DFT results

monoclinic Fe-Co-Pd-Pt compound Fe2Co3PdPt (#8)
functional: AM05
net spin moment: 1.6 μB per atom

tetragonal Co-Pt-Ni compound CoPt5Ni4 (#123), (1 1 0) surface plane, film 5.7 angstroms in thickness
functional: DFT (PBEsol)
net spin moment: 0.7 μB per atom

β-manganese selenide
functional: r2SCAN meta-GGA
net spin moment: 2.5 μB per atom

cubic niobium rhodium antimonide NbRhSb (#216)
functional: DFT-LDA
net spin moment: 0.0 μB per atom

tetragonal rhenium chromium oxide ReCr2O6 (#136), (1 0 0) surface plane, film 9.0 angstroms in thickness
functional: TASK
net spin moment: 0.8 μB per atom

hexagonal CmCl3 (#176)
functional: PBEsol+U
net spin moment: 1.8 μB per atom

Sr2CoMoO6 (I4/m)
functional: MS-PBEl
net spin moment: 0.1 μB per atom

Co4Ga3Ge (P4/mmm)
functional: DFT (PBEsol)
net spin moment: 0.2 μB per atom

tetragonal Zr-Ti-Fe compound ZrTi2Fe3 (#123), (1 1 0) surface plane, film 8.4 angstroms in thickness
functional: DFT-LDA
net spin moment: 0.0 μB per atom

rhombohedral niobium vanadium carbide NbV2C2 (#166), (11-20) surface plane, film 7.5 angstroms in thickness
functional: DFT (PBEsol)
net spin moment: 0.1 μB per atom

double perovskite Ca2CrSbO6
functional: HSE06 hybrid DFT
net spin moment: 0.3 μB per atom
experiment: saturation moment per atom = 0.235 μB (polycrystal, 2 K, magnetization)

trigonal Mn-Pt-Ni compound MnPt2Ni9 (#164), (0001) surface plane, film 6.2 angstroms in thickness
functional: DFT (PBEsol)
net spin moment: 0.9 μB per atom

orthorhombic Cr-Fe compound Cr5Fe3 (#65)
functional: DFT-LDA
net spin moment: 0.8 μB per atom

trigonal Fe-Co-Ga compound Fe2Co3Ga (#164), (10-10) surface plane, film 3.4 angstroms in thickness
functional: DFT (PBEsol)
net spin moment: 1.6 μB per atom

tetragonal yttrium manganese nickel germanide YMnNiGe2 (#119), (1 0 0) surface plane, film 8.0 angstroms in thickness
functional: HSE06 hybrid DFT
net spin moment: 0.8 μB per atom

CaCrO3 (Pnma), (001) surface, 7.8 Å film
functional: DFT (PBEsol)
remark: not the ground state
net spin moment: 0.4 μB per atom